DFT results

When MgTe [Fm-3m] is calculated with r2SCAN, the V/N is 26.3 Å^3/atom. Measurements on MgTe (P63mc) find a volume of 32.42 Å³/atom (diffraction).
We ran r2SCAN on LaPd2Ge2 [I4/mmm, no. 139] and found that its V/N is 19.5 Å^3/atom.
When trirutile cobalt antimonate is calculated with r2SCAN, the V/N is 11.3 Å^3/atom. Experiment gives it a volume of 11.14 Å³/atom (diffraction).
When ScCoC2H [Amm2, no. 38] is calculated with PBE, the V/N is 8.9 Å^3/atom.
We ran PBE on Rh2ZrGa [Fm-3m, no. 225] and found that its V/N is 15.9 Å^3/atom.
We ran r2SCAN on Rh5Be4Ge [C2/m, no. 12] and found that its V/N is 11.2 Å^3/atom.
When löllingite (iron diarsenide) is calculated with r2SCAN+rVV10, the V/N is 14.9 Å^3/atom. In the lab, it shows a volume of 15.23 Å³/atom (diffraction).
We ran r2SCAN+rVV10 on Ba2AgBSe4 [Fddd, no. 70] and found that its V/N is 27.0 Å^3/atom.
When HgCd3Se2I4 [Pm, no. 6] is calculated with HSE06, the V/N is 42.4 Å^3/atom.
We ran r2SCAN on Rb2HfZr3O9 [R-3m, no. 166] and found that its V/N is 15.5 Å^3/atom.
We ran PBE on LiNiFeF6 [Cm, no. 8] and found that its V/N is 11.4 Å^3/atom.
We ran r2SCAN on NaGaCr2O8 [C2/m, no. 12] and found that its V/N is 13.1 Å^3/atom.
When Sr2SeBr2 [P-3m1] is calculated with r2SCAN+rVV10, the V/N is 33.7 Å^3/atom.
When Yb2NiCu [Amm2, no. 38] is calculated with r2SCAN, the V/N is 20.5 Å^3/atom.
When TlScF4 [C2/c, no. 15] is calculated with r2SCAN+rVV10, the V/N is 15.8 Å^3/atom.
We ran r2SCAN on Cs2BiInI6 [C2/m, no. 12] and found that its V/N is 49.4 Å^3/atom.
When Sr2MnGaO5 [P1, no. 1] is calculated with r2SCAN, the V/N is 13.3 Å^3/atom. Experiment gives Sr2MnGaO5 (Ima2) a volume of 13.32 Å³/atom (diffraction).
We ran r2SCAN+U on Li2CoBr4 [Cmmm, no. 65] and found that its V/N is 23.1 Å^3/atom.
We ran PBE on GdSeF [P4/nmm, no. 129] and found that its V/N is 18.6 Å^3/atom.
When Mn2Co3As [P-3m1, no. 164] is calculated with r2SCAN, the V/N is 11.7 Å^3/atom.
When BOF [P212121] is calculated with r2SCAN+rVV10, the V/N is 11.4 Å^3/atom.
When NaSbTeSe [Pm] is calculated with HSE06+D3, the V/N is 27.8 Å^3/atom.
We ran r2SCAN on ScNbS2 [P21/m, no. 11] and found that its V/N is 16.9 Å^3/atom.
We ran r2SCAN+rVV10 on vanadium oxyhydroxide [Pmn21, no. 31] and found that its V/N is 8.1 Å^3/atom.
We ran r2SCAN+U on Li2GaMoO4 [P2/c, no. 13] and found that its V/N is 9.4 Å^3/atom.
We ran r2SCAN+U on Cs2CrI3Br [Pmn21] and found that its V/N is 51.1 Å^3/atom.
We ran r2SCAN on U3Ru2Si4 [P-62m, no. 189] and found that its V/N is 18.5 Å^3/atom.
We ran r2SCAN on Tl3TcO5 [P63mc, no. 186] and found that its V/N is 20.4 Å^3/atom.
We ran r2SCAN on CaGeO3 [I4/mcm] and found that its V/N is 10.3 Å^3/atom. When CaGeO3 (Pnma) is measured, the volume is 10.32 Å³/atom (diffraction).
When RbLi2ScF6 [R-3c, no. 167] is calculated with r2SCAN, the V/N is 15.4 Å^3/atom.
When ScGaF6 [R-3, no. 148] is calculated with PBE, the V/N is 14.9 Å^3/atom.
When Ca2TeI2 [R-3m] is calculated with rev-vdW-DF2, the V/N is 36.6 Å^3/atom.